First-principles data

Compound  Symmetry  Method  Average volume per atom [Å³ per atom]  experimental value
tin monosulfide  Pca2$_{1}$  r²SCAN+rVV10  27.0  SnS (Pnma): volume = 24.31 Å³/atom (diffraction)
RhGaO$_{3}$  C2/m  HSE06 hybrid DFT  10.9  -
In$_{9}$RbAs$_{8}$Te$_{2}$  I$\bar{4}$m2  r²SCAN+rVV10  29.9  -
Sn$_{8}$In$_{3}$Rh$_{9}$K$_{3}$  R$\bar{3}$m  r²SCAN+rVV10  23.3  -
barium aluminate  P$\bar{3}$1m  r2SCAN meta-GGA  14.5  BaAl2O4 (P6322): volume = 14.88 Å³/atom (diffraction)
PdHg$_{2}$Ag$_{2}$F$_{18}$  P$\bar{3}$  HSEsol  15.4  -
Bi2S3  C2/m  r²SCAN+rVV10  25.5  Bi2S3 (Pnma): volume = 24.91 Å³/atom (diffraction)
MgTlAs  P21/m  r2SCAN meta-GGA  25.6  -